Computed values

Calculations on a two-dimensional (2D) nanosheet of monoclinic ordered MoS$_{1.5}$Te$_{0.5}$ [P2/m, #10] (2-layer slab) with HSE06+D3 yield a CBM depth below vacuum of 3.43 eV. Calculations on HfZrZn4 [Immm] with PET-OMAD-S (machine-learned potential) yield a wavenumber of the lowest-lying optical phonon at the Brillouin zone centre (negative if imaginary) of 25.96 cm⁻¹. With DFT (r2SCAN), we obtain for ZrTi2Co3Cu6 [Fmmm] a mass per unit volume of 8.286 g/cm3, a mean nearest-neighbour (NN) spacing of 2.420 Å, a lattice parameter a of 4.946 Å, a unit-cell parameter b of 8.132 Å, a cell length c of 14.85 Å and a mean bond length at the Zr site for 12-fold coordination of 2.642 Å. Calculations on the point defect $\mathrm{Ga_{C}}$ in orthorhombic CN [Pnnm, #58] (1 out of 32) with GAM (remark: doubtful: it includes the strain energy of another functional's geometry) yield a ΔE$_{sub}$ of 5.12 eV. Calculations on Cd substituting for Al (site 2 of 2) in GaAl3N4 [P-4m2] (1 in 24) with PET-OMat-S+D3(BJ) (machine-learned potential) yield a ΔE$_{sub}$ of 5.21 eV. With PBEsol+D3(BJ), we obtain for a (010) slab of RbK2I3 [Immm, #71] (10.7 Å film) (remark: doubtful: it includes the strain energy of another functional's geometry) a γ$_{surf}$ of 0.23 J/m^2. Calculations on Mn6Si3Ge [R3m] with DFT (r2SCAN) yield a magnetic moment per atom of 1.56 Bohr magnetons per atom. With DFT (LDA), we obtain for the (100) surface of Ba2AuSe [Pmmn] (9.1 Å film) a DOS near E$_F$ (about ±0.2 eV) of 0.524 states/eV per atom. With hybrid DFT (HSE06), we obtain for the point defect $\mathrm{Hg_{Zn}}$ (4-fold site) in orthorhombic Ca$_2$Zn$_3$GaGe$_4$ [C222, #21] (1 out of 9) a DOS near E$_F$ (about ±0.4 eV) of 0.180 states/eV per atom. Calculations on monoclinic AlPS$_4$ (aluminium thiophosphate) [C2/m, #12] with HSE06+D3 yield a volume of 20.9 Å3/atom. Measurements on AlPS4 (P222) find a volume of 23.99 Å³/atom (diffraction). With BEEF-vdW, we obtain for a sheet of Hf3Zr2S6Te4 [Cm] (2 layers) a DOS near E$_F$ (about ±0.2 eV) of 0.158 states/eV per atom. With DD-r2SCANH, we obtain for tetragonal ZnAl$_2$SiN$_4$ [I$\bar{4}$2m, #121] a computed E$_g$ of 5.27 eV.